DFT results

Crystal  Space group  System  Theory  Work function [eV]  lab value
(0001) SrCuSb surface  P6$_{3}$/mmc, #194  -  r²SCAN  1.68  -
BaY4Ga5  Cmcm  (010) surface  GGA-PBE  1.96  -
(110) B2 LaIn surface  -  -  r²SCAN+rVV10  3.04  -
(001) CaBeGe surface  P4/nmm, #129  -  r²SCAN+rVV10  2.19  -
(210) PtBe surface  Pm$\bar{3}$m, #221  -  r²SCAN  4.89  -
CsSc4Ru2Te  P4/nmm  (001) surface  GGA-PBE  1.30  -
(012) Pd$_{8}$P surface  Pnma, #62  -  r²SCAN  5.01  -
(103) LuPt$_{2}$Si$_{2}$ surface  I4/mmm, #139  -  r²SCAN+rVV10  4.36  -
PaPO  P4/nmm  (001) surface  r²SCAN  5.58  -
(110) Hf$_{2}$Pb surface  I4/mmm, #139  -  r²SCAN+rVV10  4.18  -
(0001) Ba$_{4}$IrPt$_{3}$ surface  P$\bar{3}$m1, #164  -  r²SCAN  2.75  -
CaRh2Si2  I4/mmm  (103) surface  r²SCAN  3.96  -
(100) Sc$_{2}$Ru surface  I4/mcm, #140  -  GGA-PBE  2.49  -
BaZr2S4  I4/mmm  (001) surface  r²SCAN+rVV10  3.28  -
(10$\bar{1}$7) anti-CdCl2-type diyttrium carbide surface  -  -  r²SCAN+rVV10  2.95  Y2C (R-3m): work function = 2.9 eV (polycrystal, photoelectron spectroscopy)
(001) BaOs$_{2}$Si$_{2}$ surface  I4/mmm, #139  -  GGA-PBE  1.48  -
(010) Th$_{2}$Si$_{3}$Te surface  Ama2, #40  -  r²SCAN+rVV10  5.00  -
(121) La$_{4}$In surface  I4/m, #87  -  r²SCAN+rVV10  3.29  -
(010) AcOs surface  Cmcm, #63  -  GGA-PBE  2.52  -
(20$\bar{2}$1) barium disilicide surface  P6/mmm, #191  -  GGA-PBE  2.83  -
(211) B2 YCd surface  Pm$\bar{3}$m, #221  -  GGA-PBE  3.34  -
(114) ZrGa$_{2}$Al surface  I4/mmm, #139  -  r²SCAN  4.23  -
CaScAg2  Fm-3m  (110) surface  GGA-PBE  3.11  -
(112) SrAuSi surface  I$\bar{4}$m2, #119  -  r²SCAN  3.37  -
CePdBi  P63/mmc  (10-12) surface  r²SCAN+rVV10  3.58  -
(11$\bar{2}$1) Mo$_{5}$N$_{6}$ surface  P6$_{3}$/mcm, #193  -  r²SCAN  4.44  -
Sr3Pd2As2  C2/m  (001) surface  r²SCAN  2.55  -
(011) ReOs surface  Pmma, #51  -  r²SCAN  4.79  -
(110) CsCl-type IrAl surface  -  -  r²SCAN  5.10  -
(010) Zr$_{2}$Ga$_{2}$SiTe surface  Cmcm, #63  -  r²SCAN+rVV10  4.77  -
(0001) Rh$_{2}$Pb$_{3}$ surface  P$\bar{3}$m1, #164  -  r²SCAN+rVV10  4.15  -
DyNiGe2  Cmcm  (131) surface, no spin  r²SCAN  4.14  -